DFT results

| Compound | Space group | Case | measured | Functional | Remark | Result |
|---|---|---|---|---|---|---|
| cubic Zr6CuSn | Pm-3 | - | - | DFT (PBEsol) | - | Poisson's ratio (Voigt–Reuss–Hill average) 0.279; polycrystalline longitudinal elastic wave velocity vl 5.041 km s⁻¹; polycrystalline shear wave velocity 2.792 km s⁻¹; elastic-constant Debye temperature TD 338.6 K |
| ScCr5 | C2/m | on the lattice of ScMo5 | - | MACE-MPA-0 (machine-learned potential) | - | shear modulus (VRH average) 23.50 GPa; E_VRH 48.94 GPa; Poisson's ratio (Voigt–Reuss–Hill average) 0.041; polycrystalline longitudinal elastic wave velocity vl 3.088 km s⁻¹; polycrystalline shear wave velocity 2.136 km s⁻¹; elastic-constant Debye temperature TD 272.3 K |
| monoclinic CuP2MoSe6 | C2/c | - | - | r2SCAN+rVV10 | - | electron effective mass m* 1.19 m₀ |
| C6H16Al2Cl4N2 | P-1 | -0.5% uniaxial strain along [010] | - | rVV10 | - | V/N 11.0 Å³/atom |
| RbBeAs | P63/mmc | - | - | mBEEF | - | harmonic mean of the directional hole effective masses 0.359 m₀ |
| monoclinic BaSrLaTaO6 | Cm | +3% uniaxial strain along [001] | - | sX-LDA | - | calculated lowest direct bandgap 4.924 eV |
| tetragonal YCuZnIn2 | I4mm | - | - | DFT (PBEsol) | - | formation energy from the elements -0.33 eV atom⁻¹ |
| MoZrW2C4 | P2/m | - | - | DFT (PBEsol) | - | bulk modulus B 340 GPa |
| orthorhombic MoPtSi | Cmmm | - | - | hybrid DFT (HSE06) | without LO-TO splitting | highest phonon wavenumber at q = 0 (without LO–TO splitting) 334 cm⁻¹ |
| monoclinic Na2SiN2 | C2/m | on the lattice of Na2CN2 | - | hybrid DFT (HSE06) | - | calculated lowest direct bandgap 2.260 eV |
| rhombohedral BaB2GeO6 | R-3 | - | - | SCAN+rVV10 | doubtful | harmonic mean of the directional hole effective masses 2.178 m₀ |
| 21R-carborundum | R3m | +4.5% shear strain between [1-100] and [11-20] | unstrained SiC (3C, F-43m): smallest direct gap 6.0 eV (298 K) | hybrid DFT (HSE06) | - | calculated lowest direct bandgap 3.834 eV |
| CO2 | P42/mnm | at 6 GPa | CO2 (alpha-CO2 (cubic), Pa-3): highest zone-centre phonon 2344 cm⁻¹ (film, 65 K, infrared transmission spectroscopy) | HSE06+D3 | without LO-TO splitting | highest phonon wavenumber at q = 0 (without LO–TO splitting) 2447 cm⁻¹ |
| MnTiCl6 | R-3 | - | - | TASK | - | largest single-site spin moment (m_max) 4.534 μB |
| orthorhombic GaVO4 (gallium orthovanadate) | Pnc2 | - | - | DFT (r2SCAN) | - | elastic-constant Debye temperature TD 603.5 K |
| trigonal NbTiMoO6 | P3m1 | - | - | hybrid DFT (HSE06) | - | total magnetic moment per atom 0.10 μB per atom |
| rhombohedral Sc2Al3BN6 | R3 | on the lattice of Ga2Al3BN6 | - | DFT (r2SCAN) | - | calculated lowest direct bandgap 3.852 eV |
| triclinic C22H24Te4 | P-1 | - | - | rVV10 | - | V/N 11.2 Å³/atom |
| triclinic PdInCl6 | P-1 | - | - | DFT (PBEsol) | doubtful: the average over energy may be far from the value at the Fermi level itself, and can even change the other way | average DOS within approximately ±0.2 eV of the Fermi level 0.606 states/eV per atom |
| tetragonal AlCrRh4Ga2 | P4/mmm | at 12 GPa | - | hybrid DFT (HSE06) | - | calculated band gap Eg 0.00 eV |
| BaSrPbF6 | Imm2 | +2% uniaxial strain along [100] | - | DFT (PBEsol) | - | calculated lowest direct bandgap 5.155 eV |
| hexagonal TiCu2Al | P63/mmc | - | - | DFT (PBEsol) | - | average DOS within approximately ±0.2 eV of the Fermi level 0.434 states/eV per atom |
| Hf2ZrSiC4 | P3m1 | P3m1 order with 40% unlike pairs | - | SevenNet-0 (machine-learned potential) | - | total energy with respect to the P3m1 configuration with 20% unlike-atom pairs 7.153 meV/atom |
| orthorhombic VClBr3 | Pmn21 | at 0.5 GPa | - | rev-vdW-DF2 | - | average DOS within approximately ±0.2 eV of the Fermi level 0.927 states/eV per atom; spin polarisation near the Fermi level 100 %; largest single-site spin moment (m_max) 1.003 μB |
| trigonal Rh5Co | P-3m1 | +1% biaxial strain in the (0001) plane, other dimensions held | - | rVV10 | - | average DOS within approximately ±0.2 eV of the Fermi level 1.474 states/eV per atom; spin polarisation near the Fermi level -8.84 %; largest single-site spin moment (m_max) 1.833 μB; orbital moment of the most magnetic element 0.117 μB; strain energy per atom 4.974 meV/atom; average in-plane stress (tensile positive) 5.430 GPa |
| monoclinic Y2S3 (yttrium sesquisulfide) | P21/m | - | Y2S3 (monoclinic, P21/m): density 3.86 g/cm³ | DFT (PBEsol) | - | mass density 3.810 g/cm^3; mean nearest-neighbor separation 2.698 Å; unit-cell edge length a 7.345 Å; length of lattice vector b 3.990 Å; c-axis lattice parameter 8.183 Å; β (conventional cell) 95.16 deg |
| monoclinic C14H14I6Sn | Cc | - | - | hybrid DFT (HSE06) | - | electron effective mass m* 0.51 m₀ |
| Cs3RbO2 | P-4m2 | - | - | optB88-vdW | - | calculated lowest direct bandgap 1.503 eV |
| monoclinic Ni3Cu7 | Cm | - | - | DFT (PBEsol) | - | average DOS within approximately ±0.2 eV of the Fermi level 0.621 states/eV per atom |
| rhombohedral CaTe (calcium monotelluride) | R-3m | - | - | mTASK | - | electron effective mass m* 1.34 m₀ |
| Li2Ti7Nb6O30 | P3 | -3% uniaxial strain along [1-100] | - | hybrid DFT (HSE06) | - | calculated lowest direct bandgap 4.045 eV; strain energy per atom 5.255 meV/atom; uniaxial tensile stress (negative in compression) -5.099 GPa |
| tetragonal Cs2AgAuCl6 | I4/mmm | - | - | B3LYP | - | calculated lowest direct bandgap 1.557 eV |